Computed values

We ran r²SCAN+D3(BJ) on monoclinic NbW₃Se₈ [Pm] and found that its average nearest-neighbor distance around Se (CN = 3) is 2.578 angstrom.
We ran LDA on orthorhombic Ge₅Si₃ [Pmm2] and found that its computed width of the largest electronic gap close to EF is 0.488 eV and its computed HOMO-LUMO gap is 0.488 eV.
Measurements on CdS (P63mc) find an ionisation energy of 7.26 eV (photoemission). When the wurtzite CdS(112̄0) surface [P6₃mc] (4.2 Å thick layer) is calculated with LDA, the ionisation energy is 6.36 eV.
We ran LDA on Si12CN15 [P-6] (remark: doubtful) and found that its maximum site-projected spin moment is 0.185 μB.